Computed values

1. tetragonal LaOF (P4/nmm, no. 129): PBE mean atomic volume 16.4 Å3/atom [measured: volume = 16.32 Å³/atom (diffraction)]
2. InCuO (Aem2, no. 39), -3% uniaxial strain along [100], other dimensions held: revPBE near-Fermi-level density of states (DOS, window half-width ≈ 0.4 eV) 0.181 states/eV per atom, strain-induced change in total energy 3.457 meV atom⁻¹, longitudinal stress in uniaxial tension (+) or compression (−) -2.000 GPa
3. BaSrHfZrO6 (P2/m, no. 10), at 6 GPa: PBE mean atomic volume 14.1 Å3/atom
4. NiPtAsI (P3m1): PBEsol formation energy per atom -0.05 eV per atom
5. Hf2VSe3Te3 (P3m1, no. 156): PBE calculated electronic band gap 0.00 eV
6. ordered MoSe1.25Te0.75 (Pm, no. 6), -0.5% biaxial strain in the (001) plane: SevenNet-0+D3(BJ) (machine-learned potential) mean atomic volume 21.9 Å3/atom
7. InGaAl2N4 (Pm, no. 6), -2.4% biaxial strain in the (010) plane: PBEsol maximum first-shell bond length around nitrogen 2.130 angstrom, lattice strain Δd/d0 of the (010) planes 1.914 %
8. MoReSe4 (P-6m2, no. 187): optB88-vdW mean atomic volume 21.6 Å3/atom
9. BiPF10 (P-1, no. 2), +1% biaxial strain in the (010) plane: PBE+D3(BJ) calculated direct band gap 1.782 eV
10. Co3IrSi4 (R3, no. 146): PET-OMat-S (machine-learned potential) elastic modulus C44 95.68 GPa, Poisson's ratio (Hill) 0.309, aggregate compressional wave velocity VP 6.369 km s⁻¹, transverse elastic wave velocity in the polycrystal 3.347 km s⁻¹, elastic Debye temperature θD 491.9 K
11. face-centered cubic Rb: PBE near-Fermi-level density of states (DOS, window half-width ≈ 0.2 eV) 0.757 states/eV per atom, average vF 7.900 10⁵ m/s
12. CdBe4S3Se2 (R3m, no. 160): PBEsol mean atomic volume 17.2 Å3/atom
13. NaLaZr2O6 (I-42m, no. 121): revPBE calculated electronic band gap 3.74 eV
14. K2Na2H4SeS3 (Cm, no. 8), +4.5% shear strain between [100] and [010]: PBE hole effective mass (harmonic mean over directions) 1.073 mₑ, strain-induced change in total energy 1.465 meV atom⁻¹, shearing stress 0.405 GPa
15. Pb2SeS (P4/mmm), +0.8% uniaxial strain along [001]: WC calculated electronic band gap 0.38 eV [measured: unstrained PbS0.5Se0.5 (alloy, Fm-3m): band gap = 0.33 eV (300 K)]
16. In2Ga3AlN6 (P3m1, no. 156): mBJ calculated electronic band gap 1.69 eV
17. MgZn2O3 (Cmc21), +3% biaxial strain in the (001) plane, other dimensions held: rigid-ion Morse (force field) strain-induced change in total energy 19.96 meV atom⁻¹, mean biaxial stress (tension positive) 8.412 GPa
18. Zn3In2O6 (P3m1, no. 156): SevenNet-l3i5+D3(BJ) (machine-learned potential) formation energy per atom -1.47 eV per atom
19. KNaCo4Se4 (C2/m), +1.5% biaxial strain in the (001) plane, other dimensions held: PBE average nearest-neighbour interatomic distance 2.548 angstrom, minimum distance from Co to its nearest neighbors 2.341 angstrom, maximum first-shell bond length around cobalt 2.366 angstrom
20. AlB7N8 (Fmm2): HSE06 calculated electronic band gap 5.03 eV
21. CdHgSSe (P3m1, no. 156): HSE06 calculated direct band gap 0.718 eV
22. TlGaBi2 (P3m1, no. 156): PET-OMat-S (machine-learned potential) formation energy per atom 0.15 eV per atom
23. PbZnS2 (R3m, no. 160): PBE formation energy per atom -0.54 eV per atom
24. KCrW2O8 (C2/m, no. 12): PBE+U mean atomic volume 17.9 Å3/atom
25. Co3Pt2Pd (P4/mmm), +0.8% uniaxial strain along [110]: SevenNet-l3i5 (machine-learned potential) mean atomic volume 13.6 Å3/atom
26. CdMnS2 (Cm, no. 8), +2.4% uniaxial strain along [100], other dimensions held: LDA maximum site-projected spin moment 4.456 Bohr magnetons, strain-induced change in total energy 3.523 meV atom⁻¹, longitudinal stress in uniaxial tension (+) or compression (−) 2.167 GPa
27. W3Ru3AlSi2 (P-62m, no. 189), at 8 GPa: PET-OMat-S (machine-learned potential) mean atomic volume 14.0 Å3/atom
28. InAl2P2As (Imm2): PBEsol formation energy per atom -0.41 eV per atom
29. half-Heusler TiCoSb, +2.4% biaxial strain in the (111) plane, other dimensions held: PET-OMat-S (machine-learned potential) strain-induced change in total energy 17.60 meV atom⁻¹, mean biaxial stress (tension positive) 6.488 GPa
30. δ2-MoN: optB86b-vdW (remark: doubtful: the k-mesh, or the interpolation on it, may be too coarse) near-Fermi-level density of states (DOS, window half-width ≈ 0.2 eV) 0.471 states/eV per atom
31. WCrN (P4/nmm, no. 129), -1% uniaxial strain along [110]: PBE near-Fermi-level density of states (DOS, window half-width ≈ 0.2 eV) 0.521 states/eV per atom, strain-induced change in total energy 2.091 meV atom⁻¹, longitudinal stress in uniaxial tension (+) or compression (−) -6.178 GPa
32. MgAg2In (Fm-3m): PBE+D3(BJ) near-Fermi-level density of states (DOS, window half-width ≈ 0.2 eV) 0.213 states/eV per atom, average vF 13.95 10⁵ m/s